NbRuCu2 in P4/mmm by PBEsol -> resistivity times mean free path, ρλ (mean over directions) 9.225 10⁻¹⁶ Ω m², resistivity times mean free path, ρλ (in the basal plane) 7.702 10⁻¹⁶ Ω m², resistivity times mean free path, ρλ (along c) 15.26 10⁻¹⁶ Ω m², Poisson's ratio (Hill average) 0.366, longitudinal speed of sound in a polycrystal 5.475 km/s, transverse speed of sound in a polycrystal 2.516 km/s
Cu3Zn2Al in Cmmm, using the Au3Zn2Al cell parameters by r2SCAN -> mean distance to the nearest neighbour 2.716 Å, mean distance from the Cu site to its first shell of neighbours 2.815 Å
ZrSe2Br2 in C2/m by HSE06+D3 -> calculated band gap 2.1 eV
TiGeO4 in I41/a by PBEsol -> lowest optical phonon at the zone centre (negative if imaginary) 121.2 cm⁻¹
YPdAgGe2 in I-4m2 by MACE-MPA-0 (machine-learned potential) -> elastic constant C44 33.26 GPa, Poisson's ratio (Hill average) 0.347, longitudinal speed of sound in a polycrystal 4.174 km/s, transverse speed of sound in a polycrystal 2.020 km/s, elastic Debye temperature 252.8 K
Ca3Hg2Ga in P4/mmm by PBEsol -> formation energy -0.6 eV per atom
cubic antiperovskite Sr3GeO in Pm-3m by HSE06 -> volume 26 Å³ per atom [experiment: Sr3GeO (Pnma): volume 25.73 Å³/atom (diffraction)]
CaBi2S2O2 in Cm by PBEsol (remark: doubtful) -> static dielectric constant 28
Al3BPAsSb2 in Amm2 by PET-OMAD-S (machine-learned potential) -> formation energy 0.0 eV per atom
germanium dioxide in Pna21 by PET-OMAD-S (machine-learned potential) -> volume 16 Å³ per atom [experiment: GeO2 (P42/mnm): volume 9.21 Å³/atom (diffraction)]
RbOsF6 in R-3m by SevenNet-l3i5 (machine-learned potential) -> lowest optical phonon at the zone centre (negative if imaginary) -25.34 cm⁻¹
tungsten triselenide in Im-3, -3% biaxial strain parallel to (001), zero out-of-plane strain by r2SCAN -> energy relative to the unstrained cell 28.88 meV/atom, mean in-plane stress, positive in tension -7.609 GPa
L10 CoPt by optB86b-vdW -> volume 13 Å³ per atom [experiment: volume 13.34 Å³/atom (diffraction)]
magnesium telluride in P42/mnm by LDA (remark: without LO-TO splitting) -> highest zone-center phonon frequency 279 cm⁻¹
AuSiAs in R3m by GW (G₀W₀@r2SCAN) -> calculated band gap 1.4 eV
NiPdAu2In8 in I4/mmm by MACE-MPA-0 (machine-learned potential) -> elastic constant C44 24.82 GPa, Poisson's ratio (Hill average) 0.334, longitudinal speed of sound in a polycrystal 3.215 km/s, transverse speed of sound in a polycrystal 1.604 km/s, elastic Debye temperature 188.3 K
As2SSe2 in R-3m by rev-vdW-DF2 -> lowest optical phonon at the zone centre (negative if imaginary) 60.27 cm⁻¹
CaB2Se4 in Cccm by SevenNet-0 (machine-learned potential) -> bulk modulus 34 GPa
SiC2P4 in Pn-3m by PBEsol -> density of states within about 0.4 eV of the Fermi level 0.691 states/eV per atom
BiSbAlS4Br in Cm, -2.4% biaxial strain in the (001) plane, other dimensions held by HSE06+D3(BJ) -> calculated smallest direct gap 2.198 eV, energy relative to the unstrained cell 11.54 meV/atom, mean in-plane stress, positive in tension -3.735 GPa
Cs2RbBr3 in P-3m1 by PBEsol -> shear modulus (Hill average) 6.06 GPa, Young's modulus (Hill average) 15.72 GPa, elastic constant C11 20.54 GPa, elastic constant C12 7.30 GPa, elastic constant C13 10.79 GPa
WTiV2C4 in Pmm2 by HSE06 -> density of states within about 0.2 eV of the Fermi level 0.277 states/eV per atom
Ti2VC2Si in P-6m2 by LDA -> formation energy -0.8 eV per atom
Rb2GeClBr3 in Immm by rev-vdW-DF2 -> lowest optical phonon at the zone centre (negative if imaginary) -43.70 cm⁻¹